Calculated properties

LiTa3O8 (Pmmn)
functional: PBEsol
V/N: 13 Å^3/atom
experimental value: LiTa3O8 (C2/c): volume 11.41 Å³/atom (diffraction)

BiIn3O6 (R3), -1% biaxial strain in the (0001) plane
functional: LDA
V/N: 13 Å^3/atom

palladium ditelluride (Pa-3, No. 205)
functional: PBE
theoretical density: 8.037 g/cc
average nearest-neighbor distance ⟨d_NN⟩: 2.765 Å
length of lattice vector a: 6.686 Å
Te-site bond length averaged over the 4 nearest neighbours: 2.819 Å
experimental value: PdTe2 (Cd(OH)2 (C6) type, P-3m1): density 8.3 g/cm³ (single crystal, X-ray density)

ordered Sb2Se1.5Te1.5, 2D slab, +2.25% uniaxial strain along the shortest lattice vector
functional: PBEsol
calculated smallest direct gap: 0.795 eV

rhombohedral antimony (R-3m, No. 166)
functional: r²SCAN+D4
remark: doubtful: the k-mesh, or the interpolation on it, may be too coarse
average DOS within approximately ±0.2 eV of the Fermi level: 0.069 states/eV per atom

Zn2PBr, sheet
functional: RPBE
remark: doubtful
CBM depth below vacuum: 3.7 eV

NiFe (Pm-3m), at 7.5 GPa
functional: MACE-MPA-0 (machine-learned potential)
V/N: 11 Å^3/atom
experimental value: NiFe (P4/mmm) at ambient pressure: volume 11.49 Å³/atom (diffraction)

SnSi3 (P3m1), at 1 GPa
functional: r2SCAN
V/N: 23 Å^3/atom

Ga2LuLaO6 (P4/mmm, No. 123)
functional: PBE
V/N: 12 Å^3/atom

PdNi (P-6m2), +0.75% biaxial strain in the (10-10) plane
functional: AM05
net magnetic moment μ: 0.5 μB/atom

AlLuSc2O6 (P-6m2, No. 187), uniaxial strain ε = -3% along [0001]
functional: PBEsol
average strain perpendicular to the loading direction: 0.823 %

GeGa2Te4 (R-3m, No. 166)
functional: rVV10
remark: without LO-TO splitting
highest-frequency Γ mode without LO–TO splitting: 167 cm⁻¹

CuAu-I-type PdMn
functional: MACE-MPA-0 (machine-learned potential)
remark: not the ground state; doubtful: it relaxed to a cell whose proportions differ from the given one's by over 8%
V/N: 15 Å^3/atom
experimental value: volume 14.84 Å³/atom (diffraction)

ordered InP0.5Sb0.5 (P4/mmm, No. 123)
functional: WC
average DOS within approximately ±0.2 eV of the Fermi level: 0.570 states/eV per atom
average Fermi velocity: 7.581 10⁵ m/s

ordered Hf0.5Zr0.5O2 (I4_1/a, No. 88)
functional: PBEsol
calculated smallest direct gap: 4.243 eV

Sb4S3SeTe2, 2D slab
functional: HSE06@PBE
remark: doubtful
CBM depth below vacuum: 4.3 eV

MoW2O9 (Cmmm, No. 65), strained +3.38% in shear between [010] and [100]
functional: PBE0@PBE
calculated band gap E_g: 2.4 eV

ordered Mg0.75Cd0.25O (Pm-3m, No. 221), (001)-plane biaxial strain: +1%
functional: PBEsol
total (electronic + ionic) dielectric constant: 20

alpha-zirconium (P6_3/mmc, No. 194), strained +2.25% in shear between [0001] and [1-100]
functional: EAM (force field)
strain energy per atom: 1.776 meV atom⁻¹
τ: 1.075 GPa

double perovskite cesium silver antimony chloride
functional: PBE
remark: without LO-TO splitting
highest-frequency Γ mode without LO–TO splitting: 252 cm⁻¹
experimental value: highest zone-centre phonon 288 cm⁻¹ (powder, Raman)

Ga4AlPAs4 (Cm, No. 8)
functional: SevenNet-l3i5+D3(BJ) (machine-learned potential)
formation energy per atom: -0.4 eV per atom

LiAsZr2O6 (P4/mmm, No. 123)
functional: mBJ
conduction-band effective mass: 0.65 m0

Heusler Pd2MnGe (Fm-3m, No. 225), (001)-plane biaxial strain: +3%
functional: PBEsol
theoretical density: 9.844 g/cc
average nearest-neighbor distance ⟨d_NN⟩: 2.656 Å
minimum first-shell distance around Pd: 2.656 Å
longest Pd–X distance (X = first-shell neighbor): 2.656 Å
perpendicular strain ε_⊥ along the (001) normal: -5.608 %

scandium aluminate (Cm, No. 8)
functional: SevenNet-l3i5 (machine-learned potential)
V/N: 11 Å^3/atom
experimental value: ScAlO3 (Pnma): volume 9.30 Å³/atom (293 K, diffraction)

HfSi2GeO8 (Pm)
functional: SevenNet-l3i5 (machine-learned potential)
remark: without LO-TO splitting
highest-frequency Γ mode without LO–TO splitting: 1072 cm⁻¹

gallium arsenide, (001)-plane biaxial strain: -3%
functional: GW (G0W0 from PBEsol)
calculated band gap E_g: 1.0 eV
experimental value: unstrained GaAs (zincblende, F-43m): band gap 1.42 eV (300 K, spectroscopic ellipsometry)

TiHfCs2Br6 (P-3m1, No. 164)
functional: PBEsol
formation energy per atom: -1.5 eV per atom

hcp Pt (P63/mmc)
functional: MS2
remark: doubtful
DOS at E_F: 1.419 states/eV per atom
total energy with respect to the face-centered cubic phase: 58.35 meV atom⁻¹

Ni2Co3Fe5 (P4/mmm, No. 123)
functional: LDA
net magnetic moment μ: 1.9 μB/atom

ScGe2SbTe5 (P3m1, No. 156), (0001)-plane biaxial strain: -2%
functional: LDA
V/N: 27 Å^3/atom

ordered CdTe0.75Se0.25 (P-43m, No. 215)
functional: PBE
minimum optical phonon frequency ω_min at the Γ point (imaginary modes negative): 37.32 cm⁻¹

Mo3TaS5Se3 (Pm, No. 6), uniaxial strain ε = -0.75% along [001]
functional: PBE+rVV10L
average DOS within approximately ±0.4 eV of the Fermi level: 0.232 states/eV per atom